According to PBEsol, MgO3Si (Ibam, no. 72) (+3.38% shear strain between [001] and [010]) has a softest optical mode frequency at q = 0 (negative if unstable) of 11.95 1/cm. At the PBEsol level, AlN4Sc2Y (R-3m, no. 166) (at 6 GPa) shows a softest optical mode frequency at q = 0 (negative if unstable) of 146.1 1/cm. According to PBEsol, Sn7S5Se2 (R-3m) (on the lattice of Pb7S5Se2) has a softest optical mode frequency at q = 0 (negative if unstable) of -75.97 1/cm. According to r2SCAN, Pb3Pt5 (Cmmm, no. 65) has a softest optical mode frequency at q = 0 (negative if unstable) of -41.33 1/cm. According to r2SCAN, orthorhombic CdP2 (-1.5% uniaxial strain along [010]) has a static dielectric constant κ of 10.6. At the SevenNet-0 (machine-learned potential) level, CrTa3VW (Imm2, no. 44) shows a cell volume per atom of 16.1 Å³/atom. At the r²SCAN+D3(BJ) level, Sn2Pt2S7Te (Cm) shows a cell volume per atom of 22.7 Å³/atom. According to r2SCAN, AgPtY2 (P4/mmm, no. 123) has a formation enthalpy of -0.84 eV/atom. At the r2SCAN level, wurtzite InN (P6_3mc, no. 186) shows an incompressibility of 140 GPa. In the lab, InN (P63mc) shows a bulk modulus of 139 GPa (wurtzite, X-ray). According to r²SCAN+D3(BJ)-ATM, O8SnSr4Ti (C2/m, no. 12) has a static dielectric constant κ of 24.0. At the PBEsol level, Cd2HgMgS4 (Pm, no. 6) (-2.4% uniaxial strain along [001]) shows a softest optical mode frequency at q = 0 (negative if unstable) of 30.12 1/cm. According to PBEsol, Mg2PtSr (R3m, no. 160) has a computed bandgap energy of 0.00 eV. At the PBEsol level, GaIn6Sb7 (R3m, no. 160) (remark: without LO-TO splitting) shows an ω_max(Γ) of 203 1/cm. At the PET-OMat-S (machine-learned potential) level, AlAuS2 (C2/c, no. 15) shows a G_VRH of 34.94 GPa, a modulus of elasticity (Hill average) of 90.25 GPa, a Poisson's ratio from the Hill-averaged bulk and shear moduli of 0.292, a polycrystalline longitudinal elastic wave velocity vl of 4.393 km s⁻¹, a transverse elastic wave velocity in the polycrystal of 2.382 km s⁻¹ and a ΘD (elastic) of 294.4 K. According to BEEF-vdW, AsBaCaF (P4/nmm, no. 129) (remark: without LO-TO splitting) has an ω_max(Γ) of 246 1/cm. At the SevenNet-l3i5 (machine-learned potential) level, Hf2TaTi8Zr (C2/m, no. 12) shows an incompressibility of 112 GPa. At the MACE-MPA-0 (machine-learned potential) level, As2BiLa3 (P-3m1, no. 164) (on the lattice of Y3As2Bi) shows a softest optical mode frequency at q = 0 (negative if unstable) of 87.31 1/cm. At the r²SCAN+D3(BJ)-ATM level, Be3F4H4Mg (C2, no. 5) shows a hole eff. mass (directional harmonic avg.) of 4.097 m_0. According to HISS, B11 AgTi (+2.4% uniaxial strain along [110], other dimensions held) has a DOS near EF (about ±0.2 eV) of 0.297 states/eV per atom, a mean magnitude of the group velocity on the Fermi surface of 4.428 10⁵ m/s, an E_strained − E_unstrained of 4.450 meV per atom and an axial stress under uniaxial loading (tensile positive) of 3.401 GPa. According to r2SCAN, Ba2CCl2N2 (C2/m, no. 12) has a mean nearest-neighbour (NN) distance of chlorine for a coordination number of 14 of 3.604 Å. According to B1WC, PbGe3Sn2S2Se4 (Amm2) has a computed bandgap energy of 0.79 eV. At the SCAN level, C2CsCu (P4/mmm, no. 123) (remark: doubtful) shows a hole eff. mass (directional harmonic avg.) of 0.940 m_0. According to r²SCAN0+SOC, Mg2P3SbSn2 (C2, no. 5) has a cell volume per atom of 26.7 Å³/atom. According to PBEsol, ordered Hf0.5Zr1.5Pd (P4mm, no. 99) (at 8 GPa) has a cell volume per atom of 18.3 Å³/atom. At the SCAN+rVV10 level, KO2Y (P6_3/mmc, no. 194) shows a cell volume per atom of 15.8 Å³/atom. According to LDA, CGe5 (P3m1, no. 156) has a cell volume per atom of 18.3 Å³/atom. According to vdW-DF-cx, Au3Zr2 (P4/nmm, no. 129) (remark: doubtful: it includes the strain energy of another functional's geometry) has a formation enthalpy of -0.60 eV/atom. According to r2SCAN, Hf2NiV3 (R-3m, no. 166) has a formation enthalpy of -0.17 eV/atom. According to HSE06, CuKO (I4/mmm, no. 139) has a cell volume per atom of 20.1 Å³/atom. As measured, CuKO (I4/mmm) has a volume of 19.82 Å³/atom (diffraction). At the SG4 level, SnPb3Te4 (Pm-3m) shows a cell volume per atom of 32.5 Å³/atom. At the HSE06+BSE level, KS2Y (P-3m1, no. 164) shows a median optical transition energy of 6.006 eV. According to SevenNet-0 (machine-learned potential), AlNbO4 (P2_1/c, no. 14) has a softest optical mode frequency at q = 0 (negative if unstable) of -28.42 1/cm.